{"formula": "CdHgSSe", "sg": "P3m1", "xc": "MACE-MPA-0+D3(BJ) (machine-learned potential)", "remark": "without LO-TO splitting", "maximum zone-center phonon frequency (no LO-TO splitting) [cm⁻¹]": 237}
{"formula": "Sc2AlN3", "sg": "P-3m1", "case": "(10-10)-oriented surface, 13.4 Å film", "xc": "PET-MAD-S 1.6 (machine-learned potential)", "surface formation energy [J/m^2]": 3.5}
{"formula": "Mg2GaAl3O8", "sg": "Cm", "xc": "DFT (PBEsol)", "unit-cell parameter a [Å]": 16.88, "lattice constant b [Å]": 3.113, "c [Å]": 5.393}
{"formula": "CdMgSSe", "sg": "Pmm2", "case": "P substituting for S, 1 in 8", "xc": "r2SCAN meta-GGA", "total spin moment per cell [Bohr magnetons]": 1, "largest on-site spin moment [Bohr magnetons]": 0.384}
{"formula": "zinc-blende MgSe", "sg": "F-43m", "case": "(110) surface, 10.5 Å film", "xc": "PBEsol+D3", "EA [eV]": 3.6}
{"formula": "Nb3Co8Al", "sg": "C2/m", "xc": "MACE-MPA-0 (machine-learned potential)", "elastic-constant Debye temperature T_D [K]": 443.6}
{"formula": "Hf2Zr3CN4", "sg": "R-3m", "xc": "r2SCAN meta-GGA", "unit-cell parameter a [Å]": 3.241, "c [Å]": 39.68}
{"formula": "HfTaTe4", "sg": "P-3m1", "xc": "rev-vdW-DF2", "average DOS within approximately ±0.4 eV of the Fermi level [states/eV per atom]": 0.438}
{"formula": "LiPtIn2", "sg": "Fm-3m", "xc": "DFT (PBE)", "unit-cell parameter a [Å]": 6.620}
{"formula": "zinc aluminate spinel", "case": "Ge dopant on an Al site, 1 in 8", "xc": "r2SCAN meta-GGA", "unit-cell parameter a [Å]": 8.156, "average distance from the dopant site to its 6 nearest neighbors [Å]": 2.047, "ΔV_atom/V_atom [%]": 2.825}
{"formula": "ZrTiSi2", "case": "(100) thin film, about 7 Å thick (on the ordered crystal's own axes), with W for the outermost Ti", "xc": "r2SCAN meta-GGA", "work function Φ [eV]": 4.0}
{"formula": "fcc indium", "case": "(001)-oriented surface, 16.8 Å film", "xc": "DFT (PBE)", "remark": "doubtful", "average DOS within approximately ±0.2 eV of the Fermi level [states/eV per atom]": 0.557}
{"formula": "TiVSi4", "sg": "P2/c", "case": "(001) surface, 8.7 Å film", "xc": "DFT (PBE)", "remark": "doubtful: it includes the strain energy of another functional's geometry", "surface formation energy [J/m^2]": 2.0}
{"formula": "MnCdV2O7", "sg": "C2", "xc": "r2SCANh", "remark": "not the ground state", "net magnetization [μB/atom]": 0.5}
{"formula": "TaNbO5", "sg": "Pm", "case": "Mo dopant on a Ta site, 1 in 4", "xc": "DFT (PBEsol)", "unit-cell parameter a [Å]": 3.822, "lattice constant b [Å]": 3.847, "c [Å]": 6.778, "average distance from the dopant site to its 6 nearest neighbors [Å]": 1.941, "ΔV_atom/V_atom [%]": -0.787}
{"formula": "orthorhombic MnP", "sg": "Pnma", "xc": "DFT-LDA", "average DOS within approximately ±0.2 eV of the Fermi level [states/eV per atom]": 0.511, "spin polarization P close to the Fermi level [%]": -50.98, "largest on-site spin moment [Bohr magnetons]": 1.611, "experimental value": "ordered moment = 1.29 μB (for Mn)"}
{"formula": "Cd2In2AlGaO8", "sg": "C2/m", "xc": "HSE06@PBE", "calculated bandgap [eV]": 2.6}
{"formula": "TbYZr2Ru4Cu4", "sg": "P3m1", "xc": "DFT (PBEsol)", "net magnetization [μB/atom]": 0.5}
{"formula": "tetragonal LaOBiS2", "case": "ultrathin sheet, 1 layer", "xc": "MACE-MPA-0+D3(BJ) (machine-learned potential)", "cleaving energy [J/m^2]": 0.8}
{"formula": "SnZnSe2", "sg": "R3m", "case": "ultrathin sheet, 2 layers", "xc": "HSE06@PBE", "calculated bandgap [eV]": 1.4}
{"formula": "Hf2Se3S3", "sg": "Pm", "case": "ultrathin sheet, 2 layers", "xc": "r2SCAN+D3(BJ)", "remark": "doubtful", "ionization energy [eV]": 5.9}
{"formula": "Ti2Pd3", "sg": "Cmcm", "case": "(001)-oriented surface, 9.3 Å film", "xc": "MACE-MPA-0 (machine-learned potential)", "surface formation energy [J/m^2]": 1.4}
{"formula": "PbGe", "sg": "F-43m", "xc": "DFT (PBE)", "average DOS within approximately ±0.2 eV of the Fermi level [states/eV per atom]": 0.187, "mean Fermi velocity ⟨v_F⟩ [10⁵ m/s]": 7.899}
{"formula": "laurionite-type HPbOBr", "case": "(100)-oriented surface, 10.9 Å film", "xc": "DFT-LDA", "remark": "doubtful: the cell isn't fully relaxed", "surface formation energy [J/m^2]": 0.5}
{"formula": "InGaSc2Al2N6", "sg": "Cm", "xc": "r2SCANh", "calculated bandgap [eV]": 3.4}
{"formula": "tetradymite-type Sb2SeTe2", "case": "ultrathin sheet, 3 layers", "xc": "PBE+D3(BJ)", "ionization energy [eV]": 4.6}
{"formula": "LaSO", "sg": "Cmce", "xc": "DFT (PBE)", "V/N [Å³ per atom]": 20, "experimental value": "volume = 19.43 Å³/atom (diffraction)"}
{"formula": "defect stannite zinc indium selenide", "xc": "r2SCAN meta-GGA", "conduction-band effective mass [m0]": 0.14}
{"formula": "Y3AlO6", "sg": "R3", "xc": "DFT (PBE)", "remark": "doubtful", "hole eff. mass (directional harmonic avg.) [m0]": 2.148}
{"formula": "A15 niobium-germanium", "xc": "r2SCAN meta-GGA", "remark": "doubtful", "average DOS within approximately ±0.4 eV of the Fermi level [states/eV per atom]": 0.969}
{"formula": "alpha-cristobalite SiO2", "sg": "P41212", "case": "(001) surface, 8.9 Å film", "xc": "DFT (PBE)", "ionization energy [eV]": 8.1, "experimental value": "SiO2 (amorphous): ionisation energy = 9.4 eV"}
{"formula": "W4MoC5", "sg": "Cm", "case": "neutral C vacancy (site 4 of 5), 30-atom cell", "xc": "r2SCAN meta-GGA", "average DOS within approximately ±0.4 eV of the Fermi level [states/eV per atom]": 0.227}